Simulation summary

At the optB88-vdW level, hexagonal Lu (P6_3/mmc, no. 194) shows a density of states within about 0.2 eV of the Fermi level of 1.634 states/eV per atom and a mean Fermi velocity of 3.246 10⁵ m/s.
At the PBE level, tetragonal Fe5CoPtNi (P4/mmm, no. 123) (uniaxial strain ∥ [010]: +1.6%, transverse dimensions constant) shows a magnetic moment of 1.95 μB per atom.
Experiment gives PtCo (P4/mmm) a net moment of 1.2 μB/atom. According to optB86b-vdW, fct PtCo (remark: not the ground state) has a magnetic moment of 0.00 μB per atom.
According to PBE0@PBE, triclinic Na4TeO5 (P-1, no. 2) has a computed band gap of 4.35 eV.